Computed values

TaVW$_2$ in P4/mmm by PBEsol -> bulk modulus B 261 GPa
ordered Sn$_{0.5}$Si$_{0.5}$O$_2$ in I4$_1$md by PBEsol -> bulk modulus B 216 GPa
HgF$_2$ (mercuric fluoride) in Fm$\bar{3}$m by optB88-vdW -> bulk modulus B 90 GPa; vs experimental value: bulk modulus 94.4 GPa (powder, high-pressure X-ray diffraction)
CuAu-ordered Al$_{0.5}$Ga$_{0.5}$As in P$\bar{4}$m2 by PET-OMAD-S (machine-learned potential) -> bulk modulus B 65 GPa